With HSE06 hybrid DFT, we obtain for a neutral Zn-on-Be antisite (site 1 of 2) in Be2HgZnS4 (Cm) (32-atom cell) a calculated width of the largest electronic gap close to EF of 2.784 eV and a calculated energy gap between occupied and unoccupied states of 2.784 eV.
Measurements on undoped AgGaO2 (α, delafossite, R-3m) find a band gap of 2.38 eV. Calculations on substitutional B on the Ga site (B_Ga) in 3R-AgGaO2 (on 1 of 7 sublattice sites) with GAM yield a calculated width of the largest electronic gap close to EF of 0.655 eV and a calculated energy gap between occupied and unoccupied states of 0.655 eV.
Experimentally, undoped Hg3AsS4Cl (P63mc) has a band gap of 2.41 eV (optical absorption). With DD-RSH-CAM, we obtain for substitutional O on the Cl site (O_Cl) in Hg3AsS4Cl (No. 186) (on 1 of 4 sublattice sites) a calculated width of the largest electronic gap close to EF of 1.510 eV, a calculated energy gap between occupied and unoccupied states of 1.510 eV, a net spin magnetic moment per cell of 1 μ_B and a highest spin magnetic moment among all atomic sites of 0.157 μ_B.
When undoped AgInTe2 (I-42d) is measured, the band gap is 1.04 eV. Calculations on Sc substituting for In in AgInTe2 (I-42d) (1 in 8) with HSE06 hybrid DFT yield a calculated width of the largest electronic gap close to EF of 1.197 eV and a calculated energy gap between occupied and unoccupied states of 1.197 eV.
Experiment gives undoped Ag2GeS3 (Cmc21) a band gap of 1.98 eV (optical absorption edge). With r2SCAN meta-GGA, we obtain for substitutional Br on the S site (Br_S) (next to 1 Ge) in Ag2GeS3 (No. 36) (on 1 of 24 sublattice sites) (remark: doubtful: a missing or small moment may come from starting with too little spin, or none) a calculated width of the largest electronic gap close to EF of 0.576 eV and a calculated energy gap between occupied and unoccupied states of 0.000 eV.
Calculations on Cs6Cd6SCl11Br6 (No. 12) with GW (G0W0@r2SCAN) yield a calculated width of the largest electronic gap close to EF of 2.480 eV and a calculated energy gap between occupied and unoccupied states of 2.480 eV.
With HSE06+D3(BJ), we obtain for a neutral vacancy on the S sublattice (V_S) (site 2 of 3) in ordered Ga0.875Al0.125Se0.625S0.375 (No. 156) (48 atoms/cell) a calculated width of the largest electronic gap close to EF of 0.938 eV and a calculated energy gap between occupied and unoccupied states of 0.938 eV.
Calculations on ZrSn3Se8 (P-1) with revM06 yield a calculated width of the largest electronic gap close to EF of 1.804 eV and a calculated energy gap between occupied and unoccupied states of 1.804 eV.
With HSE06 hybrid DFT, we obtain for a neutral F interstitial defect (F_i) in BaLaNO (No. 26) (32 atoms/cell) (remark: doubtful: the run may have ended in a false, metastable or unconverged electronic or spin state) a calculated width of the largest electronic gap close to EF of 2.233 eV, a calculated energy gap between occupied and unoccupied states of 0.000 eV, a net spin magnetic moment per cell of 0.500 μ_B and a highest spin magnetic moment among all atomic sites of 0.154 μ_B.
Calculations on ordered GeSe0.25Te0.75 (No. 8) with HSE06 hybrid DFT yield a calculated width of the largest electronic gap close to EF of 0.699 eV and a calculated energy gap between occupied and unoccupied states of 0.699 eV.
Calculations on substitutional Bi on the Co site (Bi_Co) (site 1 of 2) in LiCoSO4F (No. 2) (on 1 of 4 sublattice sites) with HSE06 hybrid DFT yield a calculated width of the largest electronic gap close to EF of 2.577 eV, a calculated energy gap between occupied and unoccupied states of 0.060 eV, a net spin magnetic moment per cell of 8 μ_B and a highest spin magnetic moment among all atomic sites of 2.707 μ_B.
With r2SCAN meta-GGA, we obtain for substitutional Bi on the Te site (Bi_Te) (site 2 of 2) in BaAg2Te2 (No. 62) (on 1 of 16 sublattice sites) a calculated width of the largest electronic gap close to EF of 0.889 eV and a calculated energy gap between occupied and unoccupied states of 0.000 eV.
With r2SCAN meta-GGA, we obtain for a neutral vacancy on the Se sublattice (V_Se) in SrLaAgSeTe2 (No. 63) (36 atoms/cell) a calculated width of the largest electronic gap close to EF of 1.072 eV and a calculated energy gap between occupied and unoccupied states of 1.072 eV.
With DD-r2SCANH, we obtain for a neutral Li interstitial defect (Li_i) in NiHgF6 (No. 148) (32 atoms/cell) a calculated width of the largest electronic gap close to EF of 1.715 eV, a calculated energy gap between occupied and unoccupied states of 0.527 eV, a net spin magnetic moment per cell of 1 μ_B and a highest spin magnetic moment among all atomic sites of 0.512 μ_B.
In the lab, Ga0.4Al0.6N (alloy, wurtzite, P63mc) shows a band gap of 4.72 eV (film, 295 K, optical transmission). Calculations on ordered Ga0.4Al0.6N (No. 119) with DFT-LDA yield a calculated width of the largest electronic gap close to EF of 2.978 eV and a calculated energy gap between occupied and unoccupied states of 2.978 eV.
Calculations on ordered Cd0.75Hg0.25S0.75Se0.25 (No. 38) with CAM-B3LYP yield a calculated width of the largest electronic gap close to EF of 3.846 eV and a calculated energy gap between occupied and unoccupied states of 3.846 eV.
With HSE06 hybrid DFT, we obtain for GaAl3P2As2 (Amm2) a calculated width of the largest electronic gap close to EF of 1.909 eV and a calculated energy gap between occupied and unoccupied states of 1.909 eV.
With sX-LDA, we obtain for substitutional Ge on the Sb site (Ge_Sb) in Sr3BSbO3 (No. 194) (on 1 of 6 sublattice sites) a calculated width of the largest electronic gap close to EF of 1.572 eV, a calculated energy gap between occupied and unoccupied states of 0.152 eV, a net spin magnetic moment per cell of 1 μ_B and a highest spin magnetic moment among all atomic sites of 0.286 μ_B.
Calculations on ordered Sn0.5Ge0.5Se0.5Te0.5 (No. 156) with r2SCAN meta-GGA yield a calculated width of the largest electronic gap close to EF of 0.419 eV and a calculated energy gap between occupied and unoccupied states of 0.419 eV.
As measured, Sr2SnO4 (Cmce) has an optical gap of 4.6 eV (roughly, at an unstated temperature, by optical absorption). With B3PW91, we obtain for Sr2SnO4 (No. 138) a calculated width of the largest electronic gap close to EF of 4.807 eV and a calculated energy gap between occupied and unoccupied states of 4.807 eV.
Calculations on substitutional In on the Ge site (In_Ge) in Ba2GeAs2 (No. 14) (on 1 of 8 sublattice sites) with HSE06 hybrid DFT (remark: doubtful) yield a calculated width of the largest electronic gap close to EF of 0.432 eV.
With B1WC, we obtain for substitutional As on the Se site (As_Se) in ordered CdS0.25Se0.25Te0.5 (No. 121) (on 1 of 4 sublattice sites) a calculated width of the largest electronic gap close to EF of 0.433 eV, a net spin magnetic moment per cell of 0.997 μ_B and a highest spin magnetic moment among all atomic sites of 0.243 μ_B.
Calculations on a neutral vacancy on the N sublattice (V_N) (next to 2 Hf and 4 Sc) in MgSc6HfN8 (No. 12) (48 atoms/cell) with optB88-vdW yield a calculated width of the largest electronic gap close to EF of 0.308 eV and a calculated energy gap between occupied and unoccupied states of 0.000 eV.
Measurements on C (diamond, Fd-3m) find a band gap of 5.45 eV (undoped). With r2SCAN meta-GGA, we obtain for a substitutional Co dopant (Co_C) in C (No. 227) (on 1 of 54 sublattice sites) a calculated width of the largest electronic gap close to EF of 2.216 eV and a calculated energy gap between occupied and unoccupied states of 0.000 eV.
Experiment gives undoped NbS3 (P-1) a band gap of 1.0 eV (photoconduction edge). With HSE06+D3(BJ), we obtain for substitutional Cd on the Nb site (Cd_Nb) (site 1 of 2) in NbS3-I (on 1 of 8 sublattice sites) a calculated width of the largest electronic gap close to EF of 0.589 eV and a calculated energy gap between occupied and unoccupied states of 0.000 eV.
With HSE06 hybrid DFT, we obtain for a neutral vacancy on the O sublattice (V_O) (site 1 of 2) in Sr2AlNbO6 (No. 87) (40 atoms/cell) a calculated width of the largest electronic gap close to EF of 3.331 eV and a calculated energy gap between occupied and unoccupied states of 1.224 eV.
Measurements on IrSe2 (Pnma) find an optical gap of 1.0 eV (orthorhombic, polycrystal, p-type, approximate value). With HSE06 hybrid DFT, we obtain for IrSe2 (No. 62) a calculated width of the largest electronic gap close to EF of 0.779 eV and a calculated energy gap between occupied and unoccupied states of 0.779 eV.
Experimentally, HfO2 (phase not stated) has a band gap of 5.68 eV (approximate value). Calculations on HfO2 (No. 29) with HSE06 hybrid DFT yield a calculated width of the largest electronic gap close to EF of 6.084 eV and a calculated energy gap between occupied and unoccupied states of 6.084 eV.
With DSH, we obtain for substitutional S on the Se site (S_Se) in RbPt2Se3 (No. 166) (on 1 of 12 sublattice sites) a calculated width of the largest electronic gap close to EF of 1.982 eV and a calculated energy gap between occupied and unoccupied states of 1.982 eV.
Calculations on a neutral Cd-on-Ni antisite (Cd_Ni) in Rb2CdNiF6 (No. 225) (40 atoms/cell) with evGW0@r2SCAN (remark: not the ground state; doubtful) yield a calculated width of the largest electronic gap close to EF of 6.082 eV and a calculated energy gap between occupied and unoccupied states of 6.082 eV.
With mBJ, we obtain for a neutral H interstitial in pyrite-type PtP2 (Pa-3) (24-atom cell) a calculated width of the largest electronic gap close to EF of 1.051 eV and a calculated energy gap between occupied and unoccupied states of 0.000 eV.
Calculations on a neutral vacancy on the Te sublattice (V_Te) (next to 4 Mg) in Mg3Zn3S4Te2 (No. 156) (36 atoms/cell) with r2SCAN+rVV10 yield a calculated width of the largest electronic gap close to EF of 0.565 eV and a calculated energy gap between occupied and unoccupied states of 0.565 eV.